Within PET-MAD-S 1.6 (machine-learned potential), cubic CaMgZnAl (F-43m, no. 216) (pressurized to 6 GPa) is found to have a lowest q = 0 optical phonon frequency ν_opt (minus sign if imaginary) of 126.7 cm⁻¹.

orthorhombic Ag5Pt (Cmmm, no. 65) was studied in r2SCAN, where its volume per atom equals 16.8 Å³ per atom.

Within r2SCAN, monoclinic Li4SnSiS6 (Cm, no. 8) is found to have an average of the 4 shortest interatomic distances from the Li site of 2.456 Å.

Within HSE06, tetragonal Mg3Cu2Sn (P4/mmm, no. 123) is found to have a calculated electronic band gap of 0.00 eV.

trigonal Pb2SnSTe2 (P3m1, no. 156) was studied in r2SCAN, where its lattice parameter a equals 4.445 Å, its c equals 10.98 Å, its theoretical density equals 7.247 g cm⁻³, its mean nearest-neighbour distance equals 3.059 Å, its minimum first-shell distance around Te equals 3.100 Å and its d_max from Te to its first coordination shell equals 3.349 Å.

Within HSE03, cubic MoNiAl2 (Fm-3m, no. 225) ((001) biaxial strain, ε = +1%) (remark: without LO-TO splitting) is found to have a maximum zone-center phonon frequency (no LO-TO splitting) of 327 cm⁻¹.

face-centered cubic gold ([001] axis strained uniaxially by -1.5%) was studied in OFR2, where its DOS within ~0.2 eV of EF equals 0.281 states/eV per atom, its mean magnitude of the group velocity on the Fermi surface equals 13.60 10⁵ m/s, its ħω_p (directional average) equals 8.976 eV, its unscreened plasma energy in the basal plane equals 8.985 eV, its intraband plasma energy for polarisation parallel to the c axis equals 8.958 eV and its directionally averaged resistivity–mean free path product equals 8.396 10⁻¹⁶ Ω m². In experiments on unstrained Au (Fm-3m), the plasma energy is 8.6 eV (Drude model) and the plasma energy is 9.01 eV (unscreened Drude value).

Within HSE06, rhombohedral strontium zinc oxide (R-3m, no. 166) ((0001) biaxial strain, ε = +1.2%) is found to have an εzz (z normal to the (0001) plane) of -0.571 %.

Within evGW0@r2SCAN, rhombohedral Li2TlAsI6 (R-3, no. 148) (ε = +2% along [0001], all other strain components zero) is found to have a calculated electronic band gap of 3.34 eV.

Within HSE06, chalcopyrite-type zinc germanium phosphide ((110) biaxial strain, ε = -0.5%) is found to have a lowest q = 0 optical phonon frequency ν_opt (minus sign if imaginary) of 99.40 cm⁻¹.

Within r2SCAN, cubic Ba2MnTeO6 (Fm-3m, no. 225) (remark: not the ground state) is found to have a volume per atom of 13.9 Å³ per atom. Measurements on Ba2MnTeO6 (Fm-3m) find a volume of 13.84 Å³/atom (100 K, diffraction).

trigonal GaPbIO6 (P312, no. 149) was studied in SCAN, where its volume per atom equals 13.8 Å³ per atom.

Within PET-OMat-S+D3(BJ) (machine-learned potential), Cd3ZnSTe3 (R3m) is found to have a Voigt–Reuss–Hill shear modulus of 14.75 GPa, an isotropic Young's modulus in the Voigt–Reuss–Hill (VRH) scheme of 39.88 GPa, a single-crystal elastic constant C11 of 68.31 GPa, a single-crystal elastic constant C12 of 33.54 GPa, a single-crystal elastic constant C13 of 30.51 GPa and a single-crystal elastic constant C33 of 78.60 GPa.

tetragonal AgCuAl2Te4 (I-42m, no. 121) was studied in PET-OMat-S+D3(BJ) (machine-learned potential), where its formation energy equals -0.24 eV atom⁻¹.

Hf2PdPt3 (P4mm) (on the lattice of Hf2PdAu3) was studied in HSE06, where its DOS within ~0.2 eV of EF equals 0.463 states/eV per atom.

Within HISS, orthorhombic LaYBi2O4Se2 (Amm2, no. 38) (remark: doubtful: it includes the strain energy of another functional's geometry) is found to have an energy relative to the composition-weighted average of LaBiO2Se and YBiO2Se in their I4mm forms of 3.199 meV per atom.

tetragonal Ga2SbBi (P-4m2, no. 115) was studied in LDA, where its volume per atom equals 29.0 Å³ per atom.

Within HSE06, orthorhombic Rb2VCl3F (Immm, no. 71) (ε = +2.4% along [001], all other strain components zero) (remark: not the ground state) is found to have a lowest q = 0 optical phonon frequency ν_opt (minus sign if imaginary) of 47.44 cm⁻¹.

Within r2SCAN+D4, 3R β-CuCNS (R3m, no. 160) ([11-20] axis strained uniaxially by +2%) is found to have a strain energy per atom of 0.776 meV per atom and a uniaxial stress (tension positive) of 0.745 GPa.

tetragonal Cu2SnGeP4 (I-4, no. 82) was studied in HSE06 (remark: doubtful: it includes the strain energy of another functional's geometry), where its formation energy equals 0.01 eV atom⁻¹.

Cs2KRbPt2C4 (Cm) (-2% biaxial strain in the (010) plane) was studied in SCAN0, where its calculated electronic band gap equals 2.44 eV.

cubic Ba2SbAsO6 (Fm-3m, no. 225) was studied in PBEsol (remark: doubtful: two programs disagree under PBEsol), where its maximum phonon frequency at Γ (simulation cell) equals 547.0 cm⁻¹.

Within PET-OMAD-S+D3(BJ) (machine-learned potential), Ag2Zn2AlGaTe6 (P1) is found to have a polycrystalline transverse sound velocity of 1.785 km/s and an elastic Debye temperature θD of 195.8 K.

Within MS2, Cs2KInCl6 (R-3) is found to have a calculated electronic band gap of 4.28 eV.